Calculations on barium silver antimonide (BaAgSb) in No. 194 with revPBE0 yield a cell volume per atom of 32.5 A^3/atom. Experiment gives it a volume of 30.99 Å³/atom (diffraction). With PET-MAD-S 1.6 (machine-learned potential), we obtain for VMoWSi3C6 in No. 156 ((1,1) superlattice) a cell volume per atom of 11.3 A^3/atom. With MACE-MPA-0 (machine-learned potential), we obtain for CrFePt2 intermetallic in No. 25 (remark: not the ground state) a cell volume per atom of 14.1 A^3/atom. With r²SCAN, we obtain for Ag6InSn intermetallic in No. 65 ((1,1) superlattice) a cell volume per atom of 18.6 A^3/atom. With SevenNet-l3i5 (machine-learned potential), we obtain for IrCo2Ni2 in P4/n (2 + 2 superlattice) a cell volume per atom of 11.4 A^3/atom. With PET-OMat-S (machine-learned potential), we obtain for yttrium platinum germanide (YPt2Ge) in No. 194 a cell volume per atom of 19.0 A^3/atom. Calculations on BaLaLuO2 in P4/mmm (1 + 1 superlattice) with GGA-PBEsol yield a cell volume per atom of 29.5 A^3/atom. Calculations on cubic perovskite calcium titanium trioxide with SOGGA yield a cell volume per atom of 11.3 A^3/atom. As measured, CaTiO3 (Pnma) has a volume of 11.18 Å³/atom (298 K, diffraction).